MoV4 (space group I4/m) | r2SCAN | V/N 13.7 Å^3/atom
orthorhombic Mg₂ZnSTe₂ (space group Imm2) | HSE06 | V/N 28.3 Å^3/atom
CsK2As (space group Fm-3m) | LDA | V/N 32.0 Å^3/atom
monoclinic KTlPdCl₃Br (space group Pm) | HSE06 | V/N 32.5 Å^3/atom
Hf3CuZn2 (space group P4/mmm) | MACE-MPA-0 (machine-learned potential) | V/N 17.5 Å^3/atom
SrHgSn (space group P63mc) | r2SCAN | V/N 29.3 Å^3/atom
rhombohedral ZrTaFeAl₃ (space group R3m) | EAM (force field) (remark: doubtful: it relaxed to a cell whose proportions differ from the given one's by over 8%) | V/N 16.5 Å^3/atom
trigonal BeTe (beryllium telluride) (space group P3̄m1) | rev-vdW-DF2 | V/N 23.5 Å^3/atom
trigonal RbKAgRhH₆ (space group P3m1) | r2SCAN+D3(BJ)-ATM+SOC | V/N 15.3 Å^3/atom
trigonal SnGe₂ (space group P3̄m1) | LDA | V/N 25.4 Å^3/atom
Ba2RuInO6 (space group Fm-3m), +1.5% biaxial strain in the (111) plane | r2SCAN (remark: not the ground state) | V/N 14.1 Å^3/atom [measured: unstrained Ba2RuInO6 (P-3m1): volume = 14.34 Å³/atom (diffraction)]
monoclinic RbKSe₅ (space group Cm) | r2SCAN | V/N 30.5 Å^3/atom
hexagonal SrPdGa (space group P6̄m2) | PBEsol | V/N 23.7 Å^3/atom
tetragonal HfMnPt₂ (space group I4/mmm) | PBEsol | V/N 15.6 Å^3/atom
1T-palladium diselenide, 1 GPa | r2SCAN+rVV10 | V/N 19.5 Å^3/atom [measured: PdSe2 (Pbca) at ambient pressure: volume = 21.20 Å³/atom (diffraction)]
fluorite-type nickel disilicide, (110) plane strained biaxially by +1.5% | r2SCAN | V/N 13.2 Å^3/atom [measured: unstrained NiSi2 (Fm-3m): volume = 13.17 Å³/atom (diffraction)]
monoclinic Sr₃Al₂As₄ (space group C2/c) | r2SCAN | V/N 27.0 Å^3/atom
monoclinic Ta₉Sn₂Pb (space group C2/m), (100) plane strained biaxially by -3.6% | SCAN+rVV10 | V/N 18.3 Å^3/atom
orthorhombic BeZnSeTe (space group Pmm2), +2.4% uniaxial strain parallel to [001] | SCAN | V/N 22.5 Å^3/atom
SrCaAl4Pt2Pb2 (space group Amm2) | N12 | V/N 21.9 Å^3/atom
monoclinic Cs₂Zn₂AsP (space group C2/m) | PBEsol | V/N 28.6 Å^3/atom
rutile SnO2 (space group P42/mnm) | PET-OMat-S+D3(BJ) (machine-learned potential) | V/N 12.4 Å^3/atom [measured: volume = 11.92 Å³/atom (diffraction)]
trigonal KSbS₂ (space group P3̄m1) | r2SCAN | V/N 26.3 Å^3/atom
rhombohedral KRb₂YI₆ (space group R3̄) | PBEsol+D3(BJ)-ATM (remark: doubtful: it relaxed to a cell whose proportions differ from the given one's by over 8%) | V/N 43.4 Å^3/atom
cubic HfRuCoAl (space group F4̄3m) | OFR2 | V/N 14.1 Å^3/atom
monoclinic GaAl₃Sb₃As (space group Pm) | r2SCAN | V/N 27.7 Å^3/atom
tetragonal Na₂O (sodium oxide) (space group P4₂/mnm) | OFR2 | V/N 16.1 Å^3/atom [measured: Na2O (Fm-3m): volume = 14.25 Å³/atom (diffraction)]
CaAgO2 (space group C2/m) | vdW-DF2 | V/N 14.4 Å^3/atom
monoclinic Na₂SrBr₄ (space group C2/m) | PET-OMAD-S (machine-learned potential) | V/N 31.9 Å^3/atom
trigonal Al₃BN₂Sb₂ (space group P3m1) | MACE-MPA-0 (machine-learned potential) | V/N 16.7 Å^3/atom
monoclinic HfZrS₃Te (space group Cm), (100) plane strained biaxially by -1.5% | vdW-DF2 | V/N 27.2 Å^3/atom
rhombohedral Ca₃Sc₄O₉ (space group R3̄) | r2SCAN+rVV10 | V/N 12.9 Å^3/atom